First-principles data

At the PBE level, GaTi₂C MAX phase shows a density of states within about 0.2 eV of the Fermi energy of 0.328 states/eV per atom.
At the PBE+SOC level, TaNb₂C₃ (P3̄m1) (with the lattice vectors of Hf₂TaC₃) shows a density of states within about 0.2 eV of the Fermi energy of 0.350 states/eV per atom.
According to WC, Ru₃Pt (Pmmm) has a density of states within about 0.2 eV of the Fermi energy of 1.017 states/eV per atom and an average electron speed at the Fermi level of 4.806 10⁵ m/s.
As measured, Pd (Fm-3m) has a plasma energy of 5.46 eV (Drude fit by eye to infrared optical constants). At the PBE level, Pd shows a density of states within about 0.2 eV of the Fermi energy of 2.106 states/eV per atom, an average electron speed at the Fermi level of 2.935 10⁵ m/s, a Drude plasma energy ħω_p averaged over directions of 7.423 eV and a ρ × λ (directional average) of 4.140 10⁻¹⁶ Ω m².
According to r2SCAN, CsCl-type PdCa has a density of states within about 0.2 eV of the Fermi energy of 0.343 states/eV per atom, an average electron speed at the Fermi level of 7.057 10⁵ m/s, a VRH shear modulus G of 21.73 GPa, a Young's modulus E in the Hill approximation of 58.29 GPa, a c11 of 82.04 GPa and a c12 of 50.60 GPa.
At the PBE level, HfTi2N3 (I4/mmm) shows a density of states within about 0.2 eV of the Fermi energy of 0.357 states/eV per atom.
At the r²SCAN+D3(BJ) level, AuLi₃ (Fm3̄m) shows a density of states within about 0.2 eV of the Fermi energy of 0.302 states/eV per atom and an average electron speed at the Fermi level of 7.711 10⁵ m/s.
In the lab, unstrained Ti (P63/mmc) shows a plasma energy of 2.52 eV (Drude fit by eye to infrared optical constants). At the PBE level, fcc Ti (+1.6% biaxial strain parallel to (111)) shows a density of states within about 0.2 eV of the Fermi energy of 1.763 states/eV per atom, an average electron speed at the Fermi level of 3.278 10⁵ m/s, a Drude plasma energy ħω_p averaged over directions of 5.589 eV, a ħω_p,ab of 5.625 eV, a Drude plasma energy ħω_p along the c axis of 5.516 eV and a ρ × λ (directional average) of 5.716 10⁻¹⁶ Ω m².
At the WC level, hcp Pb shows a density of states within about 0.2 eV of the Fermi energy of 0.547 states/eV per atom.
Measurements on NbN (Fm-3m) find a plasma energy of 10.6 eV (film, ellipsometry), a plasma energy of 8.89 eV (film, Drude-Lorentz fit to a published dielectric function) and a plasma energy of 7.17 eV (film, 295 K, Drude-Lorentz fit to published optical spectra). At the PBE level, anti-NiAs-type NbN (+2% biaxial strain parallel to (0001)) shows a density of states within about 0.2 eV of the Fermi energy of 0.242 states/eV per atom, an average electron speed at the Fermi level of 4.487 10⁵ m/s, a Drude plasma energy ħω_p averaged over directions of 3.422 eV, a ħω_p,ab of 3.199 eV, a Drude plasma energy ħω_p along the c axis of 3.828 eV and a ρ × λ (directional average) of 20.10 10⁻¹⁶ Ω m².
According to WC, niccolite (NiAs) (under 2 GPa) has a density of states within about 0.2 eV of the Fermi energy of 0.545 states/eV per atom and an average electron speed at the Fermi level of 5.864 10⁵ m/s.
At the PBEsol level, Ru₂YSi₂ (I4/mmm) shows a density of states within about 0.2 eV of the Fermi energy of 0.508 states/eV per atom, a Drude plasma energy ħω_p averaged over directions of 4.707 eV, a ħω_p,ab of 4.203 eV, a Drude plasma energy ħω_p along the c axis of 5.579 eV, a ρ × λ (directional average) of 12.77 10⁻¹⁶ Ω m² and a product of resistivity and electron mean free path in the ab plane of 15.62 10⁻¹⁶ Ω m².
According to AM05, Cu₂AgIr (I4̄m2) has a density of states within about 0.2 eV of the Fermi energy of 0.694 states/eV per atom and an average electron speed at the Fermi level of 2.632 10⁵ m/s.
According to revPBE, Mo₂TiNb (Fm3̄m) has a density of states within about 0.2 eV of the Fermi energy of 1.077 states/eV per atom and an average electron speed at the Fermi level of 5.120 10⁵ m/s.
According to r2SCAN, fcc K has a density of states within about 0.2 eV of the Fermi energy of 0.705 states/eV per atom and an average electron speed at the Fermi level of 8.769 10⁵ m/s.
At the PBE level, AlPtTi₂ (P4/mmm) shows a density of states within about 0.2 eV of the Fermi energy of 1.136 states/eV per atom and an average electron speed at the Fermi level of 3.131 10⁵ m/s.
According to vdW-DF-C09, Ti₂CSn (P6₃/mmc) (with the lattice vectors of Ti₂CGe) has a density of states within about 0.2 eV of the Fermi energy of 0.373 states/eV per atom.
At the PBEsol level, AlRuTa₂ (I4/mmm) shows a density of states within about 0.2 eV of the Fermi energy of 0.952 states/eV per atom, an average electron speed at the Fermi level of 4.082 10⁵ m/s, a Drude plasma energy ħω_p averaged over directions of 5.593 eV, a ħω_p,ab of 5.732 eV, a Drude plasma energy ħω_p along the c axis of 5.304 eV and a ρ × λ (directional average) of 7.452 10⁻¹⁶ Ω m².
According to r²SCAN+rVV10, AuCu3-type YIn3 (Pm-3m) has a density of states within about 0.2 eV of the Fermi energy of 0.454 states/eV per atom.
Measurements on unstrained Au (Fm-3m) find a plasma energy of 8.83 eV (optical constants), a plasma energy of 8.6 eV (Drude model) and a plasma energy of 8.7 eV. At the PBE level, Au (-1% biaxial strain parallel to (001)) shows a density of states within about 0.2 eV of the Fermi energy of 0.284 states/eV per atom, an average electron speed at the Fermi level of 13.68 10⁵ m/s, a Drude plasma energy ħω_p averaged over directions of 8.852 eV, a ħω_p,ab of 8.851 eV, a Drude plasma energy ħω_p along the c axis of 8.853 eV and a ρ × λ (directional average) of 8.703 10⁻¹⁶ Ω m².
At the TPSS level, CaBa₂N₂ (I4/mmm) (remark: doubtful) shows a density of states within about 0.2 eV of the Fermi energy of 0.753 states/eV per atom.
At the LDA level, TiAgRhRu (F4̄3m) shows a density of states within about 0.2 eV of the Fermi energy of 1.285 states/eV per atom and an average electron speed at the Fermi level of 2.344 10⁵ m/s.
According to r2SCAN, TaNb (Pm3̄m) has a density of states within about 0.2 eV of the Fermi energy of 1.409 states/eV per atom, an average electron speed at the Fermi level of 5.562 10⁵ m/s, a VRH shear modulus G of 49.11 GPa, a Young's modulus E in the Hill approximation of 135.6 GPa, a c11 of 264.7 GPa and a c12 of 151.5 GPa.
According to PBE, SnInAuPd₂ (P3m1) has a density of states within about 0.2 eV of the Fermi energy of 0.404 states/eV per atom.
According to r2SCAN, TaHfC2 (P-3m1) has a density of states within about 0.2 eV of the Fermi energy of 0.263 states/eV per atom and an average electron speed at the Fermi level of 6.538 10⁵ m/s.
According to PBE, AlB2-type ZrB₂ has a density of states within about 0.2 eV of the Fermi energy of 0.104 states/eV per atom, a Drude plasma energy ħω_p averaged over directions of 4.355 eV, a ħω_p,ab of 4.423 eV, a Drude plasma energy ħω_p along the c axis of 4.216 eV, a ρ × λ (directional average) of 23.49 10⁻¹⁶ Ω m² and a product of resistivity and electron mean free path in the ab plane of 22.69 10⁻¹⁶ Ω m².
At the PBEsol level, infinite-layer CuCaO₂ (-1% biaxial strain parallel to (100)) shows a density of states within about 0.2 eV of the Fermi energy of 0.176 states/eV per atom, an average electron speed at the Fermi level of 6.673 10⁵ m/s, a Drude plasma energy ħω_p averaged over directions of 4.383 eV, a ρ × λ (directional average) of 18.05 10⁻¹⁶ Ω m², a ΔE vs. the undeformed cell of 1.740 meV per atom and a mean in-plane stress σ∥ (positive = tensile) of -2.478 GPa.
At the PBE+D3(BJ) level, CsCl-type AgLi shows a density of states within about 0.2 eV of the Fermi energy of 0.295 states/eV per atom, an average electron speed at the Fermi level of 9.022 10⁵ m/s, a Drude plasma energy ħω_p averaged over directions of 7.832 eV and a ρ × λ (directional average) of 9.048 10⁻¹⁶ Ω m².
According to LDA, Nb₂RuZrN₄ (P6̄m2) (with the lattice vectors of ZrTaNb₂N₄) (remark: doubtful) has a density of states within about 0.2 eV of the Fermi energy of 0.499 states/eV per atom.
According to PBEsol, AgAl3 (Pm-3m) (on the lattice of CuAl3) has a density of states within about 0.2 eV of the Fermi energy of 0.336 states/eV per atom.
According to PBEsol, L11 CuPt (+4.5% uniaxial deformation along [0001], cell otherwise fixed) (remark: doubtful) has a density of states within about 0.2 eV of the Fermi energy of 0.422 states/eV per atom and a ΔE vs. the undeformed cell of 27.02 meV per atom.
At the PBEsol level, L12 Sn₃La (with the lattice vectors of LaPb₃) shows a density of states within about 0.2 eV of the Fermi energy of 0.646 states/eV per atom.